Simulation summary

compound & symmetry & system & theory & remark & result & experiment \\
\hline
monoclinic CrZr24W7N48 & #8 & - & HSE06 & - & calculated E_gap 2.5 eV & - \\
rhombohedral Ni3AlO6 & #146 & - & r2SCAN & - & cell volume per atom 9 Å^3/atom & - \\
tetragonal CeThSi4(112) surface & #119 & - & RPBE & on (112), next to Ce, Si and Th, at a higher saddle than the lowest, with the bond at 1.97 Å & transition-state energy ETS for dissociative adsorption of N2 with the RPBE functional 1.141 eV & - \\
HoScO3 & Pnma & - & r2SCAN+rVV10 & - & formation energy -4.0 eV atom⁻¹ & - \\
monoclinic Ca2Ti3O8 & #12 & - & G₀W₀@r2SCAN & - & smallest direct bandgap in single-shot GW (G₀W₀) with spin–orbit effects 5.07 eV; calculated difference between the direct and fundamental band gaps (G0W0+SOC) 0.18 eV & - \\
tetragonal PtS (platinum monosulfide) & #84 & interstitial cobalt & the study of a defect (r2SCAN, against HSE06's band edges) & - & defect formation energy at mid-gap under the most favorable growth conditions 1.28 eV; interstitial E_f at EF = Eg/2 (elemental chemical potential) 1.13 eV & - \\
tetragonal SrLa2Se4 & #122 & - & HSE06 & - & cell volume per atom 27 Å^3/atom & - \\
Sr16Sc7GaW8O48 & P-1 & - & r2SCAN+U & - & cell volume per atom 13 Å^3/atom & - \\
orthorhombic TaFeP(112) surface & #62 & spin-paired calculation & r2SCAN & - & surface energy 2.4 J m-2 & - \\
tetragonal In7AlAs8S32 & #82 & - & HSEsol & - & formation energy -0.3 eV atom⁻¹ & - \\
BaNi2Sn2 & C2/m & - & r2SCAN+rVV10 & - & magnetic moment 0.0 μB per atom & - \\
NdScSi & I4/mmm & - & r2SCAN & 4f moments left out & magnetic moment 0.3 μB per atom & - \\
Ba6MgHf(BO3)6 & R-3 & - & r2SCAN & - & cell volume per atom 14 Å^3/atom & - \\
Gd2S3-type yttrium(III) oxide & #62 & - & r2SCAN & - & bulk elastic modulus 156 GPa & Y2O3 (C-type cubic bixbyite, Ia-3): bulk modulus 147 GPa (powder, high-pressure XRD) \\
rhombohedral Ca3PdCu & #146 & - & r2SCAN & - & bulk elastic modulus 35 GPa & - \\
perovskite SrIrO3 & Pnma & - & PBEsol & - & mass density 9.00 g/cm^3; formation energy ΔEcp relative to the most competing phases 50 meV atom⁻¹; total density of states (TDOS) at EF 0.74 per eV per atom & - \\